Simulation summary

C [Fd-3m] by PBEsol → volume per atom 5.6 A^3/atom; vs measured: volume 5.67 Å³/atom (323 K, diffraction)
NaMgAs [P4/nmm], uniaxial [001] strain of -1.5% by revPBE → volume per atom 24.1 A^3/atom; vs measured: unstrained NaMgAs (P4/nmm): volume 23.18 Å³/atom (diffraction)
ordered Ba0.5Sr0.5NbO3 [Fm-3m] by SevenNet-0 (machine-learned potential) → volume per atom 14.0 A^3/atom
Fe5Co2MnNi2 [P4/mmm], -2% uniaxial strain along [100] by PBEsol → volume per atom 10.9 A^3/atom
MgGeO2 [P4mm], at 1.5 GPa by rev-vdW-DF2 → volume per atom 13.6 A^3/atom
Sr4Fe4O11 [Cmmm] by PBEsol → volume per atom 11.6 A^3/atom; vs measured: volume 12.17 Å³/atom (diffraction)
CoFeC4 [R-3m] by PBEsol → volume per atom 7.7 A^3/atom
Pt2NBr [P-4m2] by PBEsol → volume per atom 16.1 A^3/atom
CoNiSi4 [P4/mmm] by LDA → volume per atom 12.4 A^3/atom
PtAl4 [C2/m], at 10 GPa by LDA → volume per atom 14.0 A^3/atom
SrCaVO4 [I4mm] by PBEsol → volume per atom 12.3 A^3/atom
SiGe2C [P-6m2] by r2SCAN → volume per atom 16.0 A^3/atom
CsCl-type ScAl, biaxially strained by -1.2% in the (001) plane by PET-OMAD-S (machine-learned potential) → volume per atom 18.6 A^3/atom
SnSiGe2 [P3m1], P3m1 order with 17% unlike pairs by GFN1-xTB (tight binding) → volume per atom 25.6 A^3/atom
InN [P-6m2] by PBEsol → volume per atom 13.0 A^3/atom; vs measured: InN (P63mc): volume 15.39 Å³/atom (diffraction)
Ir6Pt [R-3m], uniaxial [0001] strain of -0.5% by PBE → volume per atom 14.6 A^3/atom